DFT results

Calculations on SnVRh2 (Fm-3m, No. 225) with DFT (r2SCAN) yield a volume of 15.4 Å³/atom. Experimentally, SnVRh2 (Fm-3m) has a volume of 14.84 Å³/atom (diffraction).

Calculations on MnKS2 (I-4m2, No. 119) with DFT (r2SCAN) yield a density of 2.83 g/cm³, a cohesive energy of 3.56 eV/atom and a states at Fermi level of 0.409 per eV per atom.

Calculations on Ti3O (P6322) with DFT (r2SCAN) yield a formation energy of -1.51 eV/atom.

Calculations on CoMnAs (P-62m, No. 189) with r²SCAN+rVV10 (remark: the magnetic order is undecided) yield a largest atomic moment of 3.63 μB, a magnetisation of 1.27 T, a size of the spin polarisation at Fermi level of 11 % and a lead of parallel spins over the best other order of 10 meV per magnetic atom.

Calculations on AlBaGeH (P3m1, No. 156) with DFT (r2SCAN) yield a formation energy of -0.64 eV/atom.

With r²SCAN+D4, we obtain for PI3Cl2 (Pmmn, No. 59) a volume of 38.2 Å³/atom.

Calculations on cubic CsPbCl3 (Pm-3m) with hybrid DFT (HSE06) yield a calculated least direct gap of 2.65 eV.

With r²SCAN+U+rVV10, we obtain for perovskite VNaF3 a magnetic moment of 0.00 μB/atom.

Calculations on SnCuF6 (P-1, No. 2) with optB86b-vdW yield a density of 4.71 g/cm³ and an energy above competing phases of -36 meV/atom.

With DFT (r2SCAN), we obtain for Fe2W3SiC3 (Amm2, No. 38) a density of 12.47 g/cm³, an energy above competing phases of 154 meV/atom, a cohesive energy of 6.79 eV/atom and a states at Fermi level of 0.29 per eV per atom.

With DFT-PBE, we obtain for VRbTe2 (P-3m1, No. 164) a magnetic moment of 0.50 μB/atom.

With r²SCAN+rVV10 with independent particles and HSE06's gap, at 589 nm, we obtain for TlPaS3 (Pm-3m) (gap: HSE06, wavelength: 589, thickness: 500) a refractive index at 589 nm of 3.69 and a birefringence at 589 nm of 0.000.

With r²SCAN+rVV10, we obtain for In2MgTe2I2 (P3m1, No. 156) a calculated band gap of 1.68 eV.

With DFT-PBE, we obtain for MnS (P4/nmm, No. 129) a density of 3.10 g/cm³, an energy above competing phases of -83 meV/atom and a cohesive energy of 4.13 eV/atom. Measurements on MnS (cubic, Fm-3m) find a density of 3.99 g/cm³ (theoretical density). Measurements on MnS (phase not stated) find a cohesive energy of 185 kcal/mol (four-coordinate structure).

Calculations on Be3ZnKF9 (P-6c2, No. 188) with r²SCAN0 yield a magnetic moment of 0.00 μB/atom.

Calculations on U9Si2C8 (I4/mmm, No. 139) with DFT-PBE yield a largest atomic moment of 1.67 μB, a magnetisation of 0.06 T, a size of the spin polarisation at Fermi level of 24 % and a lead of parallel spins over the best other order of -19 meV per magnetic atom.

With DFT (r2SCAN), we obtain for FeKO2 (I-42d, No. 122) a formation energy of -1.80 eV/atom. In experiments on FeKO2 (Pbca), the formation enthalpy is -691 kJ/mol (298 K, thermochemical tables).

Calculations on VOF (P-6m2, No. 187) with DFT-PBE yield a density of 3.90 g/cm³, an energy above competing phases of 104 meV/atom, a cohesive energy of 5.66 eV/atom and a states at Fermi level of 0.43 per eV per atom. In the lab, VOF (rutile, P42/mnm) shows a density of 4.46 g/cm³ (directly observed density).

Calculations on Mn2K7O6Br3 (P-6, No. 174) with DFT (r2SCAN) yield a density of 2.25 g/cm³, an energy above competing phases of 33 meV/atom and a cohesive energy of 3.77 eV/atom.

Calculations on Rh2Ru2LaCa (Imm2, No. 44) with DFT (r2SCAN) yield a magnetic moment of 0.00 μB/atom.

Calculations on NaKSiO3 (P31m, No. 157) with DFT (r2SCAN) yield a calculated band gap of 3.75 eV.

With DFT (r2SCAN), we obtain for Mg3O(CN2)2 (P-3m1) an electronic permittivity of 3.18, a lowest optical vibration at Γ of 28 cm⁻¹ and a highest vibration at Γ, with the longitudinal shift of 2310 cm⁻¹.

With r²SCAN+rVV10, we obtain for Tl3SbS3 (R3m, No. 160) a formation energy of -0.43 eV/atom.

Calculations on CaMnF5 (C2/c) with r²SCAN+rVV10 yield a formation energy of -3.46 eV/atom.

Calculations on CuLaOS (P4/nmm, No. 129) (gap: HSE06, wavelength: 589, thickness: 500) with an independent-particle absorption spectrum (r²SCAN, shifted to HSE06's gap) yield a Abbe number of 13.5.

Calculations on Mn4Mg3O8 (R-3m, No. 166) with r²SCAN+U yield a largest atomic moment of 4.24 μB, a magnetisation of 0.00 T and a lead of parallel spins over the best other order of -28 meV per magnetic atom.

Calculations on VTiSr2O6 (P4/mmm, No. 123) with r²SCAN+U yield a magnetic moment of 0.00 μB/atom.

With DFT (r2SCAN), we obtain for Au4KSi (Cmcm, No. 63) a density of 10.72 g/cm³, a cohesive energy of 3.38 eV/atom and a states at Fermi level of 0.31 per eV per atom.

Calculations on Hg2Cu2Se2IBr (P21, No. 4) with HSE06+D3 yield a calculated least direct gap of 1.75 eV, a density of 7.18 g/cm³ and an energy above competing phases of 20 meV/atom.

Calculations on CuTmS2 (Pnma, No. 62) with DFT (r2SCAN) yield a volume of 20.0 Å³/atom. As measured, CuTmS2 (Pnma) has a volume of 20.40 Å³/atom (diffraction).

Calculations on SrTc2N4 (Cmm2) with DFT (r2SCAN) yield a formation energy of -0.58 eV/atom.

With DFT (r2SCAN), we obtain for KH3F4 (R-3c, No. 167) a density of 2.14 g/cm³, an energy above competing phases of -2 meV/atom and a cohesive energy of 3.50 eV/atom.